Computed values

## AlBN2 (space group P-6m2, hexagonal)
PBE+D3(BJ) results
calculated band gap: 2.33 eV

## cubic TiC, external pressure of 2.5 GPa
rSCAN results
volume: 10.0 Å³ per atom
experimental value: TiC (Fm-3m) at ambient pressure: volume = 10.13 Å³/atom (diffraction)